DFT results

Zr<sub>3</sub>GeO<sub>8</sub> (I-42m), [001]–[110] shear strain: +2.25% / r2SCAN / static dielectric constant: 22.7
MgO (R3m) / PBEsol / lowest optical phonon at the zone centre (negative if imaginary): 115.8 cm⁻¹
ordered AuMg<sub>0.5</sub>Zn<sub>0.5</sub> (P4/mmm), at the lattice parameters of Au<sub>2</sub>AgZn / PBEsol (remark: doubtful) / mean Fermi velocity: 11.25 10⁵ m/s
Rb<sub>2</sub>CsCl<sub>3</sub> (P-3m1) / PET-MAD-S 1.6 (machine-learned potential) (remark: without LO-TO splitting) / highest zone-center phonon: 151 cm-1
MgCd2Se2Te (Imm2) / PBEsol / lowest optical phonon at the zone centre (negative if imaginary): 41.72 cm⁻¹
SbSeO (I4/mmm), on the lattice of SbSO / r2SCAN / lowest optical phonon at the zone centre (negative if imaginary): -66.29 cm⁻¹
ordered CsK<sub>0.25</sub>Rb<sub>0.75</sub>Te (P-43m) / r2SCAN / mean electronic relative permittivity: 3.256 / long-wavelength refractive index (mean over directions): 1.804 / birefringence (extraordinary less ordinary index): 0.000
Ti<sub>3</sub>ZrHf<sub>2</sub>N<sub>6</sub> (C2/m), under an applied pressure of 12 GPa / LDA / density of states within about 0.4 eV of the Fermi level: 0.354 states/eV per atom
Ir<sub>7</sub>Fe (Fm-3m), under an applied pressure of 15 GPa / PBEsol+DMFT (remark: not the ground state) / largest lasting moment of a d shell in the paramagnet: 1.125 μB / largest instantaneous moment of a d shell: 2.143 μB / mass enhancement of the quasiparticles: 1.339
ordered Ba<sub>0.5</sub>Sr<sub>0.5</sub>FeC<sub>3</sub> (Fm-3m) / WC (remark: doubtful: it includes the strain energy of another functional's geometry) / formation energy: 1.36 eV/atom
RuTi<sub>2</sub> (P4/mmm) / PBEsol / resistivity at 300 K: 40.6 μΩ cm
tetradymite-type Bi2Te2Se (R-3m), -1.5% uniaxial strain along [1-100] / PBE0 / calculated band gap: 1.24 eV [experiment: unstrained Bi2Te2Se (R-3m): band gap = 0.29 eV (maximum of Bi2Te3-Bi2Se3 alloy series, near this composition)]
YLa<sub>2</sub>O<sub>3</sub> (P-3m1) / MACE-MPA-0 (machine-learned potential) / shear modulus (Hill average): 66.48 GPa / Young's modulus (Hill average): 173.4 GPa / elastic constant C11: 233.7 GPa / elastic constant C12: 102.1 GPa / elastic constant C13: 110.0 GPa / elastic constant C33: 215.5 GPa
MgLuNO (Pmma) / HSE06 / calculated smallest direct gap: 2.462 eV / hole mass (harmonic mean over directions): 0.481 m_e / shear modulus (Hill average): 58.93 GPa / Young's modulus (Hill average): 154.5 GPa / Poisson's ratio (Hill average): 0.311 / longitudinal speed of sound in a polycrystal: 5.551 km/s
PtHfSSe<sub>3</sub> (Pm) / HSE06+D3(BJ) / calculated band gap: 0.63 eV
NbTaSiC<sub>3</sub> (P3m1) / HSE06 / bulk modulus: 216 GPa
Al<sub>2</sub>InNAs<sub>2</sub> (P3m1), biaxial ε<sub>∥</sub> = -3%, (0001) plane / vdW-DF3-opt2 / calculated band gap: 0.00 eV
Cd<sub>2</sub>SnPbPBi<sub>3</sub> (P1), at the lattice parameters of Cd<sub>2</sub>SnPbPSb<sub>3</sub> / r2SCAN (remark: doubtful: the cells may differ in a second way, such as a distortion that only some of them made, so their differences needn't come from the stated change) / lowest optical phonon at the zone centre (negative if imaginary): 14.00 cm⁻¹
In<sub>2</sub>RhPt (P4/mmm) / HSE06 / volume: 16.9 Å³/atom
Hf3W2 (R-3m) / PBEsol (remark: without LO-TO splitting) / highest zone-center phonon: 183 cm-1
monoclinic InSe / r²SCAN+rVV10 (remark: doubtful: it includes the strain energy of another functional's geometry) / energy relative to the R3m structure: 15.19 meV/atom
ordered Mo<sub>0.5</sub>W<sub>1.5</sub>IrCu (C222) / MACE-MPA-0 (machine-learned potential) / formation energy: 0.07 eV/atom
NaBi2TaO6 (R3), -1.5% biaxial strain in the (10-10) plane / PBEsol / lowest optical phonon at the zone centre (negative if imaginary): 84.05 cm⁻¹ / mean electronic relative permittivity: 5.664 / long-wavelength refractive index (mean over directions): 2.380
trigonal BaSi2 (P-3m1) / PET-OMat-S (machine-learned potential) / volume: 25.7 Å³/atom [experiment: volume = 25.20 Å³/atom (diffraction)]